Calculations on SrAu2MgGe (Imm2, no. 44) with BEEF-vdW yield an average volume per atom of 23 Å³/atom. With DFT-PBEsol, we obtain for NaLi2Au3C6 (R32) an average volume per atom of 17 Å³/atom. Measurements on BAs (F-43m) at ambient pressure find a volume of 13.63 Å³/atom (diffraction). Calculations on wurtzite BAs (P63mc) (at 12 GPa) with r²SCAN-L yield an average volume per atom of 13 Å³/atom. As measured, CoPt3 (Pm-3m) has a volume of 14.06 Å³/atom (diffraction). Calculations on L12 CoPt3 with SevenNet-0 (machine-learned potential) yield an average volume per atom of 15 Å³/atom. Calculations on Cd7S2Te5 (R3m, no. 160) with DFT (LDA) yield an average volume per atom of 31 Å³/atom. With rMS-RPBEl, we obtain for FrAgS (Cmcm) an average volume per atom of 43 Å³/atom. Calculations on Ir5Ni (P4/mmm, no. 123) (-2% (110) biaxial strain) with SevenNet-0 (machine-learned potential) yield an average volume per atom of 14 Å³/atom. Calculations on InAl2S3 (C2/m, no. 12) with rVV10 yield an average volume per atom of 24 Å³/atom. Calculations on ordered Mg0.4Zn0.6S (R3m, no. 160) with CHGNet 0.3.0 (machine-learned potential) yield an average volume per atom of 21 Å³/atom. With DFT-PBEsol, we obtain for Y3Ag2 (Cmmm, no. 65) an average volume per atom of 25 Å³/atom. With DFT (r2SCAN), we obtain for ZnGePAs (R3m, no. 160) (under 4 GPa pressure) an average volume per atom of 20 Å³/atom. Calculations on Cd3S2Te (Cmc21) with Stillinger-Weber (force field) yield an average volume per atom of 28 Å³/atom. With PET-MAD-S 1.6 (machine-learned potential), we obtain for ordered In0.25Ga0.5Al0.25Sb (P3m1, no. 156) an average volume per atom of 31 Å³/atom. With DFT-PBEsol, we obtain for Ca3In2Ga (Cmmm, no. 65) an average volume per atom of 26 Å³/atom. Calculations on Pb2MgSnSe4 (P2/m, no. 10) (+1.5% strain applied along the [010] axis) with HISS yield an average volume per atom of 27 Å³/atom. Calculations on ScPtPdIn (F-43m, no. 216) with BEEF-vdW yield an average volume per atom of 18 Å³/atom. With DFT (r2SCAN), we obtain for antiperovskite Cr3GaN an average volume per atom of 11 Å³/atom. With DFT (r2SCAN), we obtain for Cs2Li3I5 (C2/m) (at 6 GPa) an average volume per atom of 31 Å³/atom. Calculations on ordered CdSn0.5Si0.5P2 (I-4, no. 82) (-2.4% (110) biaxial strain) with PET-OMat-S (machine-learned potential) yield an average volume per atom of 23 Å³/atom. With PET-OMAD-S (machine-learned potential), we obtain for W2VSi6 (Fmmm, no. 69) an average volume per atom of 13 Å³/atom. With DFT (r2SCAN), we obtain for LiNiAl2 (Fm-3m) an average volume per atom of 12 Å³/atom. With optB88-vdW, we obtain for SnTiSe2Te2 (P2/m, no. 10) an average volume per atom of 29 Å³/atom. With r²SCAN+D3(BJ)-ATM, we obtain for SrAg2Ga (R-3m, no. 166) (-1.6% strain applied along the [1-100] axis) an average volume per atom of 24 Å³/atom. With PET-MAD-S 1.6 (machine-learned potential), we obtain for La2Zr3Zn2 (R3m) an average volume per atom of 25 Å³/atom. With rVV10, we obtain for HfSTe (P-6m2, no. 187) an average volume per atom of 26 Å³/atom. Calculations on SrH2Se2 (C2/m, no. 12) with PET-MAD-S 1.6+D3(BJ) (machine-learned potential) yield an average volume per atom of 24 Å³/atom. With CHGNet 0.3.0 (machine-learned potential), we obtain for Sr2BiSbO6 (R-3, no. 148) (under 8 GPa pressure) an average volume per atom of 14 Å³/atom. Calculations on Pt2Al3 (P-3m1, no. 164) with r²SCAN+rVV10 yield an average volume per atom of 16 Å³/atom. Calculations on TaMoRu3Ir3 (P-6m2, no. 187) with DFT-PBEsol yield an average volume per atom of 14 Å³/atom. With GFN1-xTB (tight binding), we obtain for B2NAs (P-4m2, no. 115) (under 7.5 GPa pressure) an average volume per atom of 9 Å³/atom. Calculations on LaPd4Al3 (R-3m, no. 166) with hybrid DFT (HSE06) yield an average volume per atom of 18 Å³/atom. With hybrid DFT (HSE06), we obtain for YPdAg4 (F-43m, no. 216) an average volume per atom of 19 Å³/atom.